First-principles data

Ge4SiSn (Imm2, orthorhombic), +2% equibiaxial strain in (001), other strain components zero | DFT-PBE | mean in-plane stress σ∥ (positive = tensile) 2.352 GPa
NaLi2H3 (P-3m1), +1% uniaxial strain along [11-20] | DFT-PBEsol | strain energy 0.197 meV atom⁻¹ | applied uniaxial stress (σ > 0 for tension) 0.652 GPa
InSe (P6_3/mmc, hexagonal), lattice fixed to that of InTe | DFT-r2SCAN (remark: doubtful) | Fermi-surface average of vF 5.020 10⁵ m/s
SrPbTi2O6 (P4/mmm), +2.25% biaxial strain in the (001) plane | DFT-PBE (remark: doubtful) | hole conductivity effective mass (directional harmonic mean) 1.696 m_0
BiInSe2Te, ultrathin sheet, biaxial strain ε∥ = -1% | PBE0@PBE (remark: doubtful) | ionization potential (IP) 6.25 eV
trigonal Se (P3121) | r²SCAN+D3(BJ) | ρ 4.856 g/cm^3 | avg. NN distance rNN 2.384 angstrom | c 5.021 angstrom | minimum nearest-neighbour distance for Se 2.384 angstrom; vs measured: density = 4.8 g/cm³ (grey, 298 K), a = 4.364, c = 4.959 Å (trigonal A8, 298 K)
HfO6SnSr2 (C2/m, monoclinic), under 4 GPa pressure | DFT-PBEsol (remark: doubtful) | hole conductivity effective mass (directional harmonic mean) 2.062 m_0
D1a MoNi4 | DFT-PBEsol | V/N 11.2 Å3/atom; vs measured: volume = 11.66 Å³/atom (diffraction)
CHf2N2V (P3m1, trigonal) | PET-OMAD-S (machine-learned potential) | B0 249 GPa
CrN3NbTi (P-3m1, trigonal), +2.4% [0001] uniaxial strain | DFT-PBEsol | density of electronic states g(E) within roughly 0.4 eV on either side of the Fermi level 0.492 states/eV per atom | spin polarisation near the Fermi level 8.65 % | maximum local spin moment 2.207 μB | applied uniaxial stress (σ > 0 for tension) 6.349 GPa
La2LiO6Ru (P2_1/c, monoclinic), +1.5% [010] uniaxial strain | DFT-PBE (remark: not the ground state) | lattice parameter a 5.540 angstrom | cell length b 5.866 angstrom | c 9.574 angstrom | ρ 6.290 g/cm^3 | avg. NN distance rNN 2.072 angstrom | shortest bond length from Ru to its first coordination sphere 1.968 angstrom; vs measured: La2LiO6Ru (P21/c): a = 5.556, b = 5.598 Å (powder, 300 K, neutron diffraction, on the paper's own axes)
AlAs3Ga2 (Imm2, orthorhombic), +2% equibiaxial strain in (001), other strain components zero | DFT-PBEsol | avg. NN distance rNN 2.484 angstrom | shortest bond length from Al to its first coordination sphere 2.486 angstrom | distance from Al to its farthest first-shell neighbor 2.491 angstrom
rutile HfO2, +1.2% equibiaxial strain in (001) | DFT-PBE | strain energy 3.795 meV atom⁻¹ | mean in-plane stress σ∥ (positive = tensile) 4.205 GPa
FeSe (Fm-3m, cubic), under 3 GPa pressure | DFT-PBE | density of electronic states g(E) within roughly 0.2 eV on either side of the Fermi level 1.724 states/eV per atom | Fermi-surface average of vF 2.668 10⁵ m/s | spin polarisation near the Fermi level -71.90 % | maximum local spin moment 2.622 μB
Zn2Sc2O5 (P63/mmc), -0.75% biaxial strain in the (11-20) plane | DFT-PBEsol | computed Eg^dir 2.490 eV
CsCl-type ErMg | LDA (VWN) | density of electronic states g(E) within roughly 0.2 eV on either side of the Fermi level 5.957 states/eV per atom | Fermi-surface average of vF 0.600 10⁵ m/s | spin polarisation near the Fermi level -85.09 % | maximum local spin moment 2.348 μB
NbSe2 (P6_3/mmc, hexagonal) | GFN1-xTB (tight binding) | density of electronic states g(E) within roughly 0.2 eV on either side of the Fermi level 1.451 states/eV per atom
Pb3SSeTe (I4mm, tetragonal) | DFT-PBEsol | computed Eg 0.24 eV
ZnB2CSi (Pmn21) | DFT-PBE | density of electronic states g(E) within roughly 0.2 eV on either side of the Fermi level 0.108 states/eV per atom
InGaTe2, sheet | PBE+D3(BJ) (remark: without LO-TO splitting) | top zone-centre optical mode 243 1/cm
Al2As3Ga2P (Pm, monoclinic) | DFT-PBEsol | ρ 4.211 g/cm^3 | avg. NN distance rNN 2.410 angstrom | lattice parameter a 5.608 angstrom | cell length b 3.971 angstrom | c 7.951 angstrom | interaxial angle β in the conventional cell 90.03 °
fcc Pd | DFT (LDA) | V/N 14.2 Å3/atom; vs measured: volume = 14.75 Å³/atom (diffraction)
CrNaSe2 (R-3m, rhombohedral), [0001], [1-100] shear strain component = +4.5% | DFT (LDA) | total magnetic moment per atom 0.75 μB/atom; vs measured: unstrained CrNaSe2 (R-3m): saturation moment per atom = 0.75 μB (single crystal, in a saturating field, 2 K, SQUID magnetometry)
GaHg (P213), +2% uniaxial strain along [001], other dimensions held | DFT (LDA) | density of electronic states g(E) within roughly 0.2 eV on either side of the Fermi level 0.452 states/eV per atom